zinc blende Si0.5Ge0.5, uniaxially strained by +2% along [111] | PET-OMAD-S (machine-learned potential) (remark: without LO-TO splitting) | maximum zone-center phonon frequency (no LO-TO splitting): 400 1/cm [experiment: Si0.5Ge0.5 (diamond-type random alloy, Fd-3m): highest zone-centre phonon = 490 cm⁻¹ (film, 300 K, Raman scattering)]
monoclinic scandium yttrium aluminum nitride ScYAl2N4 [Pm] | PBE | hole effective mass (harmonic mean over directions): 1.917 mₑ
WMoO6, sheet, +1.5% biaxial strain in its plane | PBEsol+U (remark: doubtful) | ionization potential (IP): 7.9 eV
monoclinic sodium scandium bismuth antimonide NaScBi2Sb2 [Pm] | r2SCAN (remark: doubtful) | Fermi-level density of states: 0.429 states/eV per atom
In2BAs3 [P3m1], +2% biaxial strain in the (0001) plane | PBE | DOS within ~0.2 eV of EF: 0.071 states/eV per atom | strain energy Es: 6.117 meV/atom | mean in-plane stress σ∥ (positive = tensile): 2.002 GPa
PtNiGe2 [P21/c], -3.6% uniaxial strain along [001] | PBEsol | DOS within ~0.4 eV of EF: 0.326 states/eV per atom | stress along the uniaxial loading direction (positive for tension): -5.595 GPa
tetragonal MgSnSTe [P4/mmm], at a pressure of 1 GPa | PET-OMat-S (machine-learned potential) | cell volume per atom: 26 Å3/atom
3C-SiC [F-43m] | PBE+D2 (remark: doubtful: it includes the strain energy of another functional's geometry) | ΔHf: -0.3 eV atom⁻¹ [experiment: formation enthalpy = -62.7 kJ/mol, or -0.325 eV/atom (3C, 298 K)]